Q: What does HSE06 give for Ag2 Al1 Ga1 O4 (space group Pc)?
A: The calculated band-gap energy is 2.16 eV.

Q: What does G0W0 with spin-orbit coupling give for Bi1 Te3 Y1 (space group R3m)?
A: The calculated band-gap energy is 0.38 eV.

Task: estimate the r²SCAN+rVV10 result for I1 Pt1 Sb1 (space group P42/mmc).
Answer: calculated band-gap energy 0.00 eV

Q: What does HSE06 give for Ba1 Mg1 O2 (space group P4/mmm)?
A: The calculated band-gap energy is 1.45 eV.

Q: What does r2SCAN give for As1 Mn1 Ni6 (space group P4/mmm)?
A: The calculated band-gap energy is 0.00 eV.

Q: What does G0W0 with spin-orbit coupling give for TlInS2-III?
A: The calculated band-gap energy is 1.01 eV.
In experiments on TlInS2 (monoclinic layered, C2/c), the band gap is 2.23 eV (300 K, optical measurements).

Q: What does r2SCAN give for FeAs (space group P63/mmc)?
A: The calculated band-gap energy is 0.00 eV.
As measured, FeAs (Pnma) has a band gap of 0 eV (metallic, no gap).

Task: estimate the r2SCAN result for N2 Nb1 Y1 (space group R-3m).
Answer: calculated band-gap energy 0.00 eV

Q: What does HSE06 give for Cd1 Cu18 P18 Sr17 (space group P-3m1)?
A: The calculated band-gap energy is 0.30 eV.

Task: estimate the an optimally tuned hybrid with spin-orbit coupling result for F7 In1 Sr2 (space group P21/c).
Answer: calculated band-gap energy 10.37 eV

Q: What does r2SCAN give for Cr2 O6 U1 (space group P-31m)?
A: The calculated band-gap energy is 0.88 eV.

Task: estimate the evGW0 result for In2 Mg1 N2 (space group R-3m).
Answer: calculated band-gap energy 1.04 eV

Task: estimate the DD-r²SCANH with spin-orbit coupling result for orthorhombic MgGeN2.
Answer: calculated band-gap energy 4.91 eV
Experiment gives MgGeN2 (Pna21) a band gap of 4.28 eV (film, optical transmittance).

Q: What does r2SCAN give for orthorhombic BiVO4?
A: The calculated band-gap energy is 2.79 eV.

Q: What does HSE06 give for Zn3BeO4 (space group I-42m)?
A: The calculated band-gap energy is 3.42 eV.

Task: estimate the r2SCAN result for Mg2HfS4 (space group Cmmm) (no spin).
Answer: calculated band-gap energy 1.93 eV

Task: estimate the HSE06 result for Bi4GeTe7 (space group P-3m1).
Answer: calculated band-gap energy 0.96 eV
When it is measured, the band gap is 0.21 eV (powder, temperature dependence of resistivity in the intrinsic region).

Q: What does HSE06 give for La32 N31 Sb1 (space group Pm-3m)?
A: The calculated band-gap energy is 0.33 eV.

Task: estimate the HSE06 result for Be1 Te2 Zn1 (space group P-4m2).
Answer: calculated band-gap energy 2.57 eV

Q: What does r2SCAN give for Ca1 Pd2 Si1 (space group Pnma)?
A: The calculated band-gap energy is 0.00 eV.

Task: estimate the DD-r²SCANH with spin-orbit coupling result for BaZnS2 (space group Pnma).
Answer: calculated band-gap energy 3.34 eV

Task: estimate the HSE06 result for rosiaite-type SrSb2O6.
Answer: calculated band-gap energy 4.79 eV
As measured, it has a band gap of 5.0 eV (powder, optical).

Q: What does HSE06 give for Hg3Cd8FeTe12 (space group P1)?
A: The calculated band-gap energy is 1.30 eV.

Task: estimate the evGW0 result for chalcopyrite ZnSiAs2 (space group I-42d).
Answer: calculated band-gap energy 1.98 eV
Experiment gives it a band gap of 1.74 eV (chalcopyrite, 298 K, pseudodirect).